| Compound | Space group | Case | Functional | Remark | Result | measured |
|---|---|---|---|---|---|---|
| chalcopyrite AgGaS2 | - | - | HSE | doubtful: two programs disagree under PBEsol | calculated E_g (direct) 2.272 eV | band gap 2.7 eV (77 K, photoluminescence excitation) |
| GdTe2 | P4/nmm | +2% strain applied along the [001] axis | GGA-PBEsol | - | spin polarization around the Fermi energy -80.89 %; highest spin moment of any atom 6.720 μB; strain-induced change in total energy 3.277 meV/atom; stress along the uniaxial loading direction (positive for tension) 1.780 GPa | - |
| ordered Sc0.6In0.2Al0.2N | R3m | - | revTPSS | - | harmonic mean of the directional hole effective masses 0.583 m_0 | - |
| C | R-3m | - | HSE | - | calculated E_g 0.00 eV | C (diamond, Fd-3m): band gap 5.4 eV (0 K) |
| ordered In0.8Al0.2P0.4Sb0.6 | C2 | - | GGA-PBEsol | - | density of states within about 0.2 eV of the Fermi energy 0.406 states/eV per atom | - |
| SnWO5 | C2 | +1% strain applied along the [010] axis | MACE-MPA-0 (machine-learned potential) | - | cell volume per atom 12.5 Å^3/atom | - |
| Sr2LaWO6 | C2/m | -1% biaxial strain in the (001) plane | CHGNet 0.3.0 (machine-learned potential) | - | strain-induced change in total energy 0.980 meV/atom; average in-plane normal stress (+ tensile, − compressive) -1.004 GPa | - |
| La12PdAuIn4 | P-62m | - | HSE | - | calculated E_g 0.00 eV | - |
| MoFeCo4Al2 | R-3m | - | MACE-MPA-0 (machine-learned potential) | - | G_VRH 61.47 GPa; Hill-averaged Young's modulus 169.3 GPa; elastic constant C11 355.8 GPa; elastic constant C12 180.3 GPa; elastic constant C13 150.2 GPa; elastic constant C33 390.9 GPa | - |
| Fe3PdNi12 | P4/mmm | +4.5% shear, axes [001] and [110] | BEEF-vdW | - | density of states within about 0.4 eV of the Fermi energy 0.948 states/eV per atom; spin polarization around the Fermi energy -59.21 %; highest spin moment of any atom 2.856 μB | - |
| NpBr4 | I41/amd | +2.25% biaxial strain in the (100) plane, other dimensions held | r²SCAN | - | highest spin moment of any atom 3.102 μB; strain-induced change in total energy 6.565 meV/atom; average in-plane normal stress (+ tensile, − compressive) 1.371 GPa | - |
| SnBiO4 | I-4m2 | - | MACE-MPA-0 (machine-learned potential) | - | enthalpy of formation -1.42 eV/atom | - |
| ordered Al2Te1.5S1.5 | Cm | - | HSE | - | cell parameter a 12.46 Å; unit-cell parameter b 7.292 Å; lattice parameter c 7.242 Å; mass per unit volume 3.473 g/cm3; average nearest-neighbor distance 2.379 Å; interaxial angle β in the conventional cell 121.5 deg | - |
| LaAuCdAs2 | P3m1 | - | vdW-DF2 | - | lowest zone-centre optic mode frequency (negative when imaginary) 39.10 cm-1 | - |
| WGeO4 | Pnna | (001)-plane biaxial strain: +2%, cell clamped out of plane | sX-LDA | - | calculated E_g (direct) 1.802 eV | - |
| Rh2TiGe | Fm-3m | - | SevenNet-0 (machine-learned potential) | - | cell volume per atom 14.7 Å^3/atom | - |
| Ir3Ge | Pm-3m | - | HSE | - | elastic constant C44 171.4 GPa; polycrystalline Poisson's ratio ν (Hill average) 0.359; aggregate compressional wave velocity V_P 4.821 km s⁻¹; polycrystalline shear wave velocity 2.263 km s⁻¹; Debye temperature from elastic wave velocities 313.7 K | - |
| KCoF3 | P4/mmm | -0.75% strain applied along the [001] axis | HSE | doubtful: the run may have ended in a false, metastable or unconverged electronic or spin state | highest spin moment of any atom 2.769 μB | unstrained KCoF3 (P4/mmm): ordered moment 3.33 μB (powder, for Co, neutron diffraction) |
| YbIn | Pm-3m | - | GGA-PBEsol | doubtful | density of states within about 0.2 eV of the Fermi energy 0.438 states/eV per atom | - |
| NbW2Ge2Si4 | Fmm2 | -2.25% strain applied along the [010] axis | r²SCAN | - | calculated E_g 0.00 eV | - |
| CuAg5As2S8 | C2 | at 1 GPa | HSE | - | cell volume per atom 21.7 Å^3/atom | - |
| Mg2Hg3ZnS6 | P3m1 | - | r2SCAN0 | - | calculated E_g 2.36 eV | - |
| ordered Ti2IrSi1.5Ge0.5 | Imma | - | r2SCAN+SOC | - | density of states within about 0.4 eV of the Fermi energy 0.496 states/eV per atom | - |
| EuCu2Al | R-3m | - | r²SCAN | - | bulk modulus B_0 60 GPa | - |